rev-vdW-DF2 gives Pb2Sc2Se5 (P3m1, #156) (P3m1 order with 29% unlike pairs) a crystallographic density Dx of 6.332 g/cm3, a mean distance to the closest neighbouring atom of 2.764 Å, a unit-cell edge length a of 3.954 Å and a cell parameter along the c axis of 34.83 Å.

PET-OMat-S (machine-learned potential) gives RuCoSi4 (R-3m) a G_Hill of 44.64 GPa, a polycrystalline Young's modulus (Hill) of 122.5 GPa, a C11 of 202.6 GPa, a C12 of 118.3 GPa, a C13 of 143.8 GPa and a C33 of 221.3 GPa.

rev-vdW-DF2 predicts that GaSe (C2/m, #12) has a lowest q = 0 optical phonon frequency ν_opt (minus sign if imaginary) of 93.90 cm-1.

DFT-LDA gives Ca3P2O8 (R-3m) a mean atomic volume of 10.8 Å³ per atom. In the lab, it shows a volume of 11.42 Å³/atom (diffraction).

GGA-PBE gives LiHgB12 (P6/mmm, #191) (on the lattice of LiHgC12) a B-site bond length averaged over the 3 nearest neighbours of 1.432 Å.

GGA-PBEsol predicts that LiCuS (F-43m, #216) (at 4 GPa) has a unit-cell edge length a of 5.398 Å, a crystallographic density Dx of 4.330 g/cm3, a mean distance to the closest neighbouring atom of 2.338 Å, a smallest first-neighbour distance of copper of 2.338 Å, a d_max from Cu to its first coordination shell of 2.338 Å and a ΔV/V of -4.571 %.

DFT-LDA gives Al3AsSb2 (I-4m2, #119) a polycrystalline transverse sound velocity of 2.790 km/s and a ΘD (elastic) of 309.9 K.

GGA-PBE gives ZrTi3O8 (Cm) (+4.5% shear strain between [001] and [010]) a shearing stress of 2.176 GPa.

GGA-PBE predicts that ordered Sn0.5Ge0.25Si0.25 (R3m, #160) has a formation energy of 0.07 eV/atom.

AM05 predicts that IrCo (R-3m, #166) (+1.6% uniaxial strain along [11-20]) (remark: not the ground state) has a mean atomic volume of 12.4 Å³ per atom.

AM05 predicts that NbNO (I41md, #109) (+3% biaxial strain in the (001) plane) has a mean atomic volume of 13.4 Å³ per atom. When unstrained NbNO (P21/c) is measured, the volume is 10.65 Å³/atom (diffraction).

GGA-PBE gives spinel CoCr2O4 a highest spin moment of any atom of 2.980 μB.

CHGNet 0.3.0 (machine-learned potential) predicts that Cd3Hg2Zn2Te7 (R3m, #160) (+1.5% biaxial strain in the (0001) plane) has a mean atomic volume of 34.7 Å³ per atom.

GGA-PBE predicts that Ru2IrNi (Pmm2, #25) (+0.5% uniaxial strain along [100]) has a mean atomic volume of 13.4 Å³ per atom.

PBE+U predicts that Sr6Y2Cr4O15 (C2, #5) has a mean atomic volume of 14.9 Å³ per atom.

PBE+D3(BJ) gives InNbS2Se2 (Pm) (+1.5% uniaxial strain along [001]) a calculated band-gap energy of 0.00 eV.

HSE predicts that K3NaCrCl6 (R-3m, #166) has a highest spin moment of any atom of 3.696 μB.

PBE+D3 gives CuAu-I Ga0.5Al0.5As (remark: without LO-TO splitting) a highest phonon wavenumber at q = 0 (without LO–TO splitting) of 365 cm-1.

GGA-PBE gives KNaCoF4 (Fmm2) a highest spin moment of any atom of 2.591 μB.

rev-vdW-DF2 gives TaSiCSn (P3m1, #156) a formation energy of 0.56 eV/atom.

optB86b-vdW predicts that ZrSiCSn (P3m1) (on the lattice of PbSiCSn) has a density of states within about 0.4 eV of the Fermi energy of 0.597 states/eV per atom.

PET-OMAD-S+D3(BJ) (machine-learned potential) gives ordered AlTe0.25Se0.5S0.25 (P3m1, #156) a lowest q = 0 optical phonon frequency ν_opt (minus sign if imaginary) of -27.46 cm-1.

r²SCAN predicts that TiO2(B) (-1% uniaxial strain along [010]) has a CBM effective mass of 2.04 m_e. As measured, unstrained TiO2 (anatase, I41/amd) has an electron mass of 1 m_e (single crystal).

optB88-vdW predicts that rock-salt CaS (Fm-3m, #225) (+1.5% biaxial strain in the (001) plane, other dimensions held) has a calculated band-gap energy of 2.40 eV. Measurements on unstrained CaS (Fm-3m) find a band gap of 4.4 eV.

DFT-LDA gives ordered Hf0.5Zr0.5SSe (Pm, #6) (remark: without LO-TO splitting) a highest phonon wavenumber at q = 0 (without LO–TO splitting) of 313 cm-1.

SevenNet-0 (machine-learned potential) gives NiPtCo (P3m1, #156) (remark: not the ground state) a mean atomic volume of 12.7 Å³ per atom.

HSE06@PBE predicts that a freestanding sheet of GeSb2Te4 (remark: doubtful: differences from other cells or methods may come from unequal k-meshes, smearings or other settings) has a calculated direct gap Eg,dir of 0.862 eV.

vdW-DF-cx predicts that fcc In has a density of states within about 0.2 eV of the Fermi energy of 0.470 states/eV per atom, a C11 of 42.39 GPa, a C12 of 42.36 GPa and a C44 of 11.12 GPa.

PET-OMAD-S+D3(BJ) (machine-learned potential) gives ScSbTe3 (P3m1) a formation energy of -0.40 eV/atom.

PBE+U gives Mn2Ni2W2O9 (P-3c1, #165) a unit-cell edge length a of 5.266 Å and a cell parameter along the c axis of 14.37 Å.

CHGNet 0.3.0 (machine-learned potential) gives Li2TiO3 (C2/c, #15) (-1.6% biaxial strain in the (001) plane) a strain energy Es of 2.675 meV atom⁻¹ and an average in-plane normal stress (+ tensile, − compressive) of -3.120 GPa.

SevenNet-l3i5 (machine-learned potential) predicts that Ti4Co5Pt (P4/mmm, #123) has a formation energy of -0.39 eV/atom.